Calculations on NbRu$_{3}$ (space group P6$_{3}$/mmc, No. 194) with HISS yield a cell volume per atom of 14.1 Å^3/atom.
Calculations on MgCd$_{2}$Zn$_{4}$O$_{7}$ (space group R3m, No. 160) with PBEsol yield a cell volume per atom of 12.9 Å^3/atom.
With OFR2, we obtain for Sr$_{2}$Ca (space group I4/mmm, No. 139) a cell volume per atom of 49.6 Å^3/atom.
Calculations on WAl (space group P4/mmm, No. 123) with SCAN yield a cell volume per atom of 15.0 Å^3/atom.
With PET-OMAD-S (machine-learned potential), we obtain for GaAl$_{2}$P$_{2}$As (space group P3m1, No. 156) (+2% uniaxial strain along [11-20]) a cell volume per atom of 21.3 Å^3/atom.
With SevenNet-l3i5 (machine-learned potential), we obtain for Pb$_{2}$GeSSe$_{2}$ (space group Imm2, No. 44) a cell volume per atom of 26.7 Å^3/atom.
With r²SCAN, we obtain for In$_{3}$N$_{2}$As (space group Cm, No. 8) a cell volume per atom of 19.1 Å^3/atom.
With PET-OMat-S (machine-learned potential), we obtain for rock-salt SrO (space group Fm-3m, No. 225) (at 8 GPa) a cell volume per atom of 16.3 Å^3/atom. In experiments on SrO (Fm-3m) at ambient pressure, the volume is 17.18 Å³/atom (diffraction).
Calculations on Hf$_{2}$Ti$_{2}$BiSb (space group I4mm, No. 107) with HSE06 yield a cell volume per atom of 20.6 Å^3/atom.
With r²SCAN, we obtain for double perovskite NaLa$_{2}$TaO$_{6}$ (-0.8% biaxial strain in the (010) plane) a cell volume per atom of 13.8 Å^3/atom.
With LDA, we obtain for Au$_{2}$Cu (space group I4/mmm, No. 139) a cell volume per atom of 15.0 Å^3/atom.
Calculations on MoTiSiGe$_{3}$ (space group C2, No. 5) with r²SCAN yield a cell volume per atom of 15.0 Å^3/atom.